Computed values

Compound	Symmetry	Case	Functional	Remark	Result	measured
Pb4SSeTe2	Pmm2	-1.6% biaxial strain in the (010) plane	mBJ+SOC	doubtful: the gap is so narrow that the bands may be inverted	electron effective mass 0.07 mₑ	-
Ge3SeTe2	C2/m, monoclinic	-	r2SCAN	-	volume 25.1 Å³/atom	-
ordered SrZr0.5Ti0.5O3	I4/m, tetragonal	-	RPBE+U	-	calculated Eg 2.95 eV	-
tantalum pentoxide	I4/mmm, tetragonal	-	PBE	-	calculated minimum vertical band gap 1.492 eV	Ta2O5 (Amm2): band gap 4.0 eV (powder, diffuse reflectance)
ZnGeN2	Ima2	at 5 GPa	PBEsol	-	calculated Eg 0.00 eV	ZnGeN2 (Pna21) at ambient pressure: band gap 3.2 eV
Ba2Ta2O7	Fd-3m	-	MACE-MPA-0+D3(BJ) (machine-learned potential)	-	volume 15.2 Å³/atom	-
CrNbCSi	R3m	-1.6% biaxial strain in the (0001) plane	PBEsol	-	volume 12.0 Å³/atom	-
LuInGa2O6	P-3m1	-3% biaxial strain in the (0001) plane	PBEsol	-	volume 11.3 Å³/atom	-
rhombohedral lithium niobate	R3c, rhombohedral	initial structure: R3c	PBEsol	doubtful: it includes the strain energy of another functional's geometry	energy difference ΔE with respect to the R-3c phase -25.38 meV per atom	-
ordered LiTa0.5Nb0.5O3	R3, rhombohedral	+2.4% biaxial strain parallel to (0001), zero out-of-plane strain	r2SCAN	-	mean nearest-neighbour (NN) spacing 1.949 Å; d_min(O–first shell) 1.897 Å; longest O–neighbour distance in the first coordination sphere 2.310 Å	-
IrMoS4	-	sheet	PBE	-	magnetic moment per atom 0.16 Bohr magnetons per atom	-
CdSnO2	P4mm	at 2 GPa	r2SCAN+D3(BJ)	-	frequency of the lowest Γ-point optical mode (negative values denote imaginary frequencies) 115.3 cm⁻¹	-
AlBP2	C2/m, monoclinic	-	rev-vdW-DF2	-	average distance from the P site to the atoms in its nearest-neighbour shell 2.008 Å	-
barium calcium tungstate	I4/m, tetragonal	-	PBE	-	volume 15.2 Å³/atom	volume 14.81 Å³/atom (diffraction)
rocksalt rubidium chloride	Fm-3m, cubic	-	PET-OMat-S+D3(BJ) (machine-learned potential)	-	volume 35.8 Å³/atom	volume 35.60 Å³/atom (diffraction)
NiAs-type SnCu	P63/mmc, hexagonal	-	PBE	-	lattice parameter a 4.201 Å; unit cell dimension c 5.069 Å; volumetric mass density 7.813 g/cc; mean nearest-neighbour (NN) spacing 2.636 Å	a = 4.198, c = 5.096 Å (NiAs type, 298 K)